{"compound": "Ta₄WNb", "space_group": "P4/mmm", "method": "DFT-HSE06", "density of states within about 0.2 eV of the Fermi level [states/eV per atom]": 0.960}
{"compound": "Ni2AuGa", "space_group": "P4/mmm", "system": "+1.2% biaxial strain in the (001) plane", "method": "r2SCAN-L", "density of states within about 0.2 eV of the Fermi level [states/eV per atom]": 0.424, "mean Fermi velocity [10⁵ m/s]": 2.395, "energy relative to the unstrained cell [meV/atom]": 1.096, "mean in-plane stress, positive in tension [GPa]": 1.965}
{"compound": "LuCuGa", "space_group": "P63/mmc", "method": "HSE12s+SOC", "density of states within about 0.2 eV of the Fermi level [states/eV per atom]": 0.400}
{"compound": "InBNAs", "space_group": "R3m", "system": "+1.5% shear strain between [1-100] and [0001]", "method": "OFR2", "density of states within about 0.2 eV of the Fermi level [states/eV per atom]": 0.035, "energy relative to the unstrained cell [meV/atom]": 0.492, "shear stress [GPa]": 0.683}
{"compound": "Au₂SnSb₂", "space_group": "R3̄m", "method": "DFT-r2SCAN", "density of states within about 0.2 eV of the Fermi level [states/eV per atom]": 0.450}
{"compound": "molybdenum", "system": "+0.8% biaxial strain in the (111) plane", "method": "DFT-r2SCAN", "density of states within about 0.2 eV of the Fermi level [states/eV per atom]": 0.570, "mean Fermi velocity [10⁵ m/s]": 8.320, "Drude plasma energy (mean over directions) [eV]": 8.581, "Drude plasma energy (in the basal plane) [eV]": 8.586, "Drude plasma energy (along c) [eV]": 8.569, "resistivity times mean free path, ρλ (mean over directions) [10⁻¹⁶ Ω m²]": 6.289, "expt.": "Mo (Im-3m): product of resistivity and mean free path 7.7 10⁻¹⁶ Ω m² (film, 295 K, by Fuchs' model, Fuchs-Sondheimer fit of resistivity against thickness); unstrained Mo (Im-3m): plasma energy 7.46 eV (Drude fit by eye to infrared optical constants), plasma energy 5.78 eV (from infrared Drude fit, optical)"}
{"compound": "SrScAs", "space_group": "P4/nmm", "method": "DFT (LDA)", "density of states within about 0.2 eV of the Fermi level [states/eV per atom]": 0.846}
{"compound": "Sb₃GaP₄", "space_group": "P3m1", "system": "on the lattice of In3GaP4", "method": "DFT (LDA)", "density of states within about 0.2 eV of the Fermi level [states/eV per atom]": 0.410}
{"compound": "CoNi4Al5", "space_group": "P4/mmm", "method": "DFT-PBEsol", "density of states within about 0.2 eV of the Fermi level [states/eV per atom]": 0.465, "shear modulus (Hill average) [GPa]": 78.83, "Young's modulus (Hill average) [GPa]": 206.0, "elastic constant C11 [GPa]": 227.6, "elastic constant C12 [GPa]": 151.4, "elastic constant C13 [GPa]": 154.9}
{"compound": "HfTi₂O", "space_group": "Cmmm", "method": "LAK", "density of states within about 0.2 eV of the Fermi level [states/eV per atom]": 0.469, "mean Fermi velocity [10⁵ m/s]": 3.678}
{"compound": "YMn₂GeSi", "space_group": "I4mm", "method": "PBEsol+SOC", "density of states within about 0.2 eV of the Fermi level [states/eV per atom]": 0.577, "largest spin moment on one atom [μB]": 1.889, "largest orbital moment on one atom, in size [μB]": 0.026}
{"compound": "LaAg₂Al₃", "space_group": "P6/mmm", "system": "on the lattice of LaPd2Al3", "method": "DFT-PBEsol", "density of states within about 0.2 eV of the Fermi level [states/eV per atom]": 0.277, "Drude plasma energy (mean over directions) [eV]": 4.347, "Drude plasma energy (in the basal plane) [eV]": 4.536, "Drude plasma energy (along c) [eV]": 3.943, "resistivity times mean free path, ρλ (mean over directions) [10⁻¹⁶ Ω m²]": 18.44, "resistivity times mean free path, ρλ (in the basal plane) [10⁻¹⁶ Ω m²]": 16.62}
{"compound": "HfNbC₂", "space_group": "R3̄m", "system": "+2% biaxial strain in the (11-20) plane", "method": "DFT (LDA)", "remark": "doubtful: the average over energy may be far from the value at the Fermi level itself, and can even change the other way", "density of states within about 0.2 eV of the Fermi level [states/eV per atom]": 0.323}
{"compound": "YLuHgO₂", "space_group": "I4mm", "method": "DFT-HSE06", "density of states within about 0.2 eV of the Fermi level [states/eV per atom]": 0.166}
{"compound": "AgNi5", "space_group": "Pmmm", "system": "on the lattice of AgCu5", "method": "DFT-PBEsol", "density of states within about 0.2 eV of the Fermi level [states/eV per atom]": 1.676, "spin polarisation near the Fermi level [%]": -78.13, "largest spin moment on one atom [μB]": 0.692}
{"compound": "ScAuCu", "space_group": "Cmcm", "system": "on the lattice of ScNiCu", "method": "DFT-HSE06", "density of states within about 0.2 eV of the Fermi level [states/eV per atom]": 0.351}
{"compound": "AuGeBi", "space_group": "P3m1", "method": "optB86b-vdW", "density of states within about 0.2 eV of the Fermi level [states/eV per atom]": 0.491, "mean Fermi velocity [10⁵ m/s]": 10.94}
{"compound": "YScPt₄Al₂", "space_group": "P6̄m2", "method": "WC", "density of states within about 0.2 eV of the Fermi level [states/eV per atom]": 0.533}
{"compound": "TaCu₂", "space_group": "I4/mmm", "method": "rev-vdW-DF2", "density of states within about 0.2 eV of the Fermi level [states/eV per atom]": 0.790, "mean Fermi velocity [10⁵ m/s]": 5.418}
{"compound": "Ta₅Cr", "space_group": "P4/mmm", "method": "DFT-PBEsol", "density of states within about 0.2 eV of the Fermi level [states/eV per atom]": 1.242, "shear modulus (Hill average) [GPa]": 43.83, "Young's modulus (Hill average) [GPa]": 123.0, "elastic constant C11 [GPa]": 310.6, "elastic constant C12 [GPa]": 161.0, "elastic constant C13 [GPa]": 167.9}
{"compound": "Ga₂AlAs₃", "space_group": "P3̄m1", "system": "on the lattice of In2AlAs3", "method": "WC", "density of states within about 0.2 eV of the Fermi level [states/eV per atom]": 0.590}
{"compound": "Zn₄LaCd", "space_group": "P4/mmm", "method": "DFT-HSE06", "density of states within about 0.2 eV of the Fermi level [states/eV per atom]": 0.337}
{"compound": "YNi2Ga4", "space_group": "I4/mmm", "method": "DFT-PBEsol", "density of states within about 0.2 eV of the Fermi level [states/eV per atom]": 0.529, "shear modulus (Hill average) [GPa]": 36.74, "Young's modulus (Hill average) [GPa]": 99.63, "elastic constant C11 [GPa]": 178.2, "elastic constant C12 [GPa]": 106.4, "elastic constant C13 [GPa]": 67.87}
{"compound": "Ba₂CoSi", "space_group": "R3m", "method": "DFT-HSE06", "density of states within about 0.2 eV of the Fermi level [states/eV per atom]": 0.881, "mean Fermi velocity [10⁵ m/s]": 2.599}